Formula  Space group  System  Functional  Remark  Result  experiment
ordered AlAs$_{0.75}$Sb$_{0.25}$  R3m  +2% axial strain along [0001] at fixed cross-section  LAK  -  hole effective mass (harmonic mean over directions) 0.276 m₀; elastic strain energy 4.352 meV per atom; uniaxial stress (+ tensile, − compressive) 2.730 GPa  -
ordered In$_{0.5}$Sc$_{0.5}$N  P$\bar{3}$m1  -  DFT-LDA  -  ΔE$_{f}$ -1.07 eV/atom  -
Cr2 Fe1 Ga1 N1  P4/mmm  -  MACE-MPA-0 (machine-learned potential)  -  G$_{Hill}$ 77.97 GPa; aggregate Young's modulus Y (VRH) 201.1 GPa; C$_{11}$ 286.0 GPa; C$_{12}$ 71.57 GPa; C$_{13}$ 108.5 GPa; C$_{33}$ 285.9 GPa  -
ordered CdTe$_{0.75}$S$_{0.25}$  Amm2  -  hybrid DFT (HSE06)  -  computed band gap E$_{g}$ 1.26 eV  -
Cl6 In1 Rb1 Zn1  P312  -  SevenNet-0 (machine-learned potential)  -  lowest zone-center optical phonon frequency (negative if imaginary) 49.92 cm⁻¹  -
TlAuS2  Cmcm  on the lattice of KAuS2  DFT (PBEsol)  -  computed minimum direct band gap 0.932 eV  -
Ba1 Ir1 Rh1 Sn2  I$\bar{4}$m2  +2.4% biaxial strain in (100), no Poisson relaxation  optB88-vdW  -  N(E) within ~0.2 eV of E$_{F}$ 0.468 states/eV per atom  -
Hf1 Ni2 Pd1 Si4  Pm  under uniaxial strain of +1.2% in the [001] direction  mBEEF  -  N(E) within ~0.2 eV of E$_{F}$ 0.427 states/eV per atom  -
C10H6O6  C2/c  at 6 GPa  r²SCAN+D3(BJ)  -  cell volume per atom 8.0 A^3/atom  C10H6O6 (C2/c) at ambient pressure: volume 10.47 Å³/atom (296 K, diffraction)
Mg2Zn3Te5  Imm2  -  DFT (PBEsol)  -  electron effective mass m* 0.12 m₀  -
Co1 Ni4 Pd3  P4/mmm  -  MS-PBEl  -  N(E) within ~0.2 eV of E$_{F}$ 1.039 states/eV per atom; spin polarisation near the Fermi level -66.73 %; highest spin moment of any atom 1.990 μB  -
Pb6 S1 Se3 Te2  P3m1  -  PET-OMAD-S (machine-learned potential)  -  lowest zone-center optical phonon frequency (negative if imaginary) 26.73 cm⁻¹  -
CH$_{3}$F  P2$_{1}$/c  -  evGW0@r²SCAN  -  computed band gap E$_{g}$ 12.05 eV  -
Mg2Zn4Se5Te  Cm  -  GW (G₀W₀@r²SCAN)  -  computed band gap E$_{g}$ 2.45 eV  -
Hf2 Ni1 Sb1 Ti4  Pm  -  DFT (r2SCAN)  -  minimum distance from Ti to its nearest neighbors 2.462 angstrom; longest Ti–neighbour distance in the first coordination sphere 3.237 angstrom  -
Lu1 O2 P2 Y1 Zn2  P2/m  -  BEEF-vdW  -  strong-absorption onset (α = 10 μm⁻¹) 2.755 eV; power reflection coefficient at 589 nm 30.03 %; real refractive index (589 nm) 3.424; imaginary refractive index (589 nm) 0.042; real refractive index (193 nm) 1.382; imaginary refractive index (193 nm) 2.203  -
In1 Nb1 Zn2  P4/mmm  -  PET-MAD-S 1.6 (machine-learned potential)  -  bulk modulus K 109 GPa  -
Li2PdIn  F-43m  -  vdW-DF-cx  -  cell volume per atom 16.3 A^3/atom  -
InSnAs  I4mm  -  PET-OMat-S (machine-learned potential)  without LO-TO splitting  highest Γ-point phonon frequency 122 cm⁻¹  -
C$_{8}$H$_{5}$NiS$_{5}$  P2$_{1}$  at 3 GPa  r²SCAN+D3(BJ)  -  magnetic moment per atom 0.05 Bohr magnetons per atom  -
Ba4 Cu1 Pd1 Zn2  P$\bar{6}$m2  -  optB88-vdW  -  N(E) within ~0.2 eV of E$_{F}$ 0.907 states/eV per atom  -
famatinite-type Cu$_{3}$AsSe$_{4}$  -  +1% equibiaxial strain in (110)  DFT (r2SCAN)  -  lattice strain Δd/d$_{0}$ of the (110) planes -0.882 %  -
Rb1 Rh1 S2  R$\bar{3}$m  -  QSGW  -  computed minimum direct band gap 2.524 eV  -
Al6 Ga2 Mn1  P$\bar{6}$2m  under uniaxial strain of +1% in the [0001] direction  DFT (r2SCAN)  -  N(E) within ~0.2 eV of E$_{F}$ 0.318 states/eV per atom; elastic strain energy 0.556 meV per atom; uniaxial stress (+ tensile, − compressive) 1.167 GPa  -